SrIrGe3 (I4mm), +1.5% uniaxial strain parallel to [110] by r2SCAN meta-GGA -> volume 20.4 Å³ per atom
Ti7Mo (P4/mmm) by DFT (PBEsol) -> volume 16.2 Å³ per atom
ZnHgV2O7 (C2), C2-ordered, unlike-pair fraction 100% by r2SCAN meta-GGA -> volume 13.3 Å³ per atom
γ-selenium(IV) oxide (Pmc21) by rev-vdW-DF2 -> volume 14.2 Å³ per atom; vs lab value: SeO2 (P42/mbc): volume 14.75 Å³/atom (286 K, diffraction)
Zr2Ge (P4/nmm) by TM -> volume 19.8 Å³ per atom
SrNiGa6 (P4/mmm) by MACE-MPA-0 (machine-learned potential) -> volume 19.2 Å³ per atom
Hg2Zn2S3Te (R3m), (11-20)-plane biaxial strain: -0.5% by PET-MAD-S 1.6 (machine-learned potential) -> volume 24.6 Å³ per atom
NbWRuNi5 (Pmm2), (001)-plane biaxial strain: -3% by r2SCAN meta-GGA -> volume 12.0 Å³ per atom
TlKIn2O2 (Cm), at 4 gigapascals by r2SCAN meta-GGA -> volume 20.0 Å³ per atom
Cs2PdHgBr6 (I4/mmm), -3% uniaxial strain parallel to [100] by HSE06 hybrid DFT -> volume 36.3 Å³ per atom
Co2NiAl5 (R-3m), at 1.5 gigapascals by DFT (PBEsol) -> volume 13.4 Å³ per atom
B4NP2As (Pm) by r2SCAN meta-GGA -> volume 10.6 Å³ per atom
La2BiAs (P4/mmm) by PET-MAD-S 1.6 (machine-learned potential) -> volume 32.8 Å³ per atom
Hf3PtS2Se6 (P2/m), -1% uniaxial strain along [010] by r²SCAN+D3(BJ) -> volume 23.5 Å³ per atom
BaAg2TlSe4 (I-42m) by MS0 -> volume 27.8 Å³ per atom
C3H3BrN2S3 (P21/m) by r²SCAN+rVV10 -> volume 16.0 Å³ per atom
Ta8Nb3 (C2/m), (001)-plane biaxial strain: -3% by DFT (PBEsol) -> volume 17.2 Å³ per atom
La2FeRhGe4 (Amm2) by MACE-MPA-0 (machine-learned potential) -> volume 20.5 Å³ per atom
LaZn2GeSb (P4/nmm) by r2SCAN meta-GGA -> volume 22.4 Å³ per atom
cabriite (Pd2CuSn) by PET-MAD-S 1.6 (machine-learned potential) -> volume 15.5 Å³ per atom
ordered FeSi0.75Ge1.25 (C2) by MACE-MPA-0 (machine-learned potential) -> volume 15.6 Å³ per atom
Ba2PtCu (R3m), (0001)-plane biaxial strain: -1.5% by r²SCAN+SOC -> volume 36.0 Å³ per atom
TiAl2 (I41/amd), (001)-plane biaxial strain: +2% by DFT (PBEsol) -> volume 16.0 Å³ per atom; vs lab value: unstrained TiAl2 (Cmmm): volume 16.09 Å³/atom (diffraction)
TiNbRu2Co2 (Imm2) by PET-OMat-S (machine-learned potential) -> volume 14.0 Å³ per atom
LuGe3 (Cmcm) by r2SCAN meta-GGA -> volume 19.6 Å³ per atom
LaYBi2 (P4/mmm) by PET-OMat-S (machine-learned potential) -> volume 34.5 Å³ per atom
Y3AgPd2Si2Ge (Amm2) by SevenNet-0 (machine-learned potential) -> volume 19.6 Å³ per atom
Mo8Cr (I4/mmm) by HSE06 hybrid DFT -> volume 15.0 Å³ per atom
Al3HfRh8 (P3m1) by r²SCAN+rVV10+SOC -> volume 15.2 Å³ per atom
Bi3InS6 (Cmc21) by PET-MAD-S 1.6 (machine-learned potential) -> volume 25.6 Å³ per atom
Mg4NiO5 (C2/m), ferromagnetic alignment by DFT (PBEsol) -> volume 9.2 Å³ per atom
Sr3Rh7Cu2 (R-3m), at 10 gigapascals by r2SCAN meta-GGA -> volume 16.6 Å³ per atom